DFT results

When LaTiPt2 (space group Fm-3m) is calculated with r²SCAN (remark: not the ground state; without LO-TO splitting), the highest-frequency Γ mode without LO–TO splitting is 156 cm^-1.

When GaAlAs2 (space group P3m1) (-1% biaxial strain in the (0001) plane) is calculated with GFN1-xTB (tight binding), the strain energy is 1.955 meV atom⁻¹ and the direction-averaged in-plane stress σ_ip (positive for tension) is -1.406 GPa.

When bcc In is calculated with AM05, the near-Fermi-level density of states (DOS, window half-width ≈ 0.2 eV) is 0.485 states/eV per atom and the mean carrier speed at the Fermi energy is 14.24 10⁵ m/s.

When Pd3Au3Sn2 (space group Pmm2, no. 25) is calculated with PBE, the near-Fermi-level density of states (DOS, window half-width ≈ 0.2 eV) is 0.444 states/eV per atom.

We ran PBEsol on CsCl-type MgAu and found that its average volume per atom is 17.3 Å^3/atom. Experimentally, MgAu (Pm-3m) has a volume of 17.31 Å³/atom (diffraction).

We ran BLYP on Mn3Co3S8 (space group R-3m, no. 166) (+1.2% biaxial strain in the (0001) plane) and found that its near-Fermi-level density of states (DOS, window half-width ≈ 0.4 eV) is 0.614 states/eV per atom, its degree of spin polarisation around E_F is 16.77 % and its largest single-site spin moment (m_max) is 2.840 Bohr magnetons.

When YInN2 (space group P4/mmm, no. 123) is calculated with LDA, the average volume per atom is 13.3 Å^3/atom.

When InGa2P3 (space group I-4m2, no. 119) is calculated with PBEsol, the average volume per atom is 21.8 Å^3/atom.

We ran EAM (force field) on Fe2CoPt3Ni2 (space group Pmm2) and found that its G_VRH is 48.96 GPa and its E_Hill is 135.5 GPa.

When a 2D sheet of NiTe (+3.6% biaxial strain in its plane) is calculated with PW91+SOC, the near-Fermi-level density of states (DOS, window half-width ≈ 0.2 eV) is 0.934 states/eV per atom.

We ran PBEsol on Al5AsSb4 (space group R3m, no. 160) (-1% biaxial strain in the (0001) plane) and found that its average volume per atom is 27.6 Å^3/atom.

When MoReTe4 (space group P-6m2, no. 187) (at 4 GPa) is calculated with rev-vdW-DF2, the near-Fermi-level density of states (DOS, window half-width ≈ 0.2 eV) is 0.647 states/eV per atom.

We ran PBEsol on InCu7O4 (space group C2/m, no. 12) (-3% biaxial strain in the (100) plane, other dimensions held) and found that its mean nearest-neighbour (NN) spacing is 1.847 Å, its min. O–1NN distance is 1.799 Å and its longest O–neighbour distance in the first coordination sphere is 1.819 Å.

We ran r²SCAN on Ga2SbPAs2 (space group I-4m2) and found that its near-Fermi-level density of states (DOS, window half-width ≈ 0.2 eV) is 0.380 states/eV per atom.

When RuCoNi2Al5 (space group Pmm2) is calculated with RPBE, the magnetic moment is 0.22 μB/atom.

When Td-TaIrTe4 (-2% biaxial strain in the (001) plane) is calculated with MACE-MPA-0+D3(BJ) (machine-learned potential), the strain energy is 8.746 meV atom⁻¹ and the direction-averaged in-plane stress σ_ip (positive for tension) is -2.736 GPa.

We ran r²SCAN on GaAl2B3Sb6 (space group P3m1, no. 156) and found that its average volume per atom is 23.5 Å^3/atom.

When HfWO4 (space group Pc) is calculated with RPBE (remark: doubtful: it includes the strain energy of another functional's geometry), the E_form is -2.46 eV per atom.

We ran PW91 on face-centered cubic Pd and found that its average volume per atom is 15.4 Å^3/atom. Experiment gives it a volume of 14.71 Å³/atom (diffraction).

When SrPbRu2O6 (space group I-42m, no. 121) (-2% biaxial strain in the (110) plane) is calculated with PBEsol, the unit-cell parameter a is 5.502 Å, the c-axis lattice parameter is 7.781 Å, the theoretical density is 8.367 g/cc, the mean nearest-neighbour (NN) spacing is 2.062 Å, the min. O–1NN distance is 1.943 Å and the longest O–neighbour distance in the first coordination sphere is 2.024 Å.

We ran PBE on RbNbF3 (space group Pm-3m, no. 221) (-1.2% uniaxial strain along [110]) and found that its average volume per atom is 16.5 Å^3/atom.

When PbGeCl2I2 (space group R-3m) is calculated with rev-vdW-DF2, the average electron effective mass is 0.60 m_e.

We ran PBE+D3(BJ) on ZrWAg2S4 (space group P3m1, no. 156) (at 0.5 GPa) and found that its average volume per atom is 18.1 Å^3/atom.

We ran PBE on AgCuSn2 (space group P3m1) and found that its E_form is 0.00 eV per atom.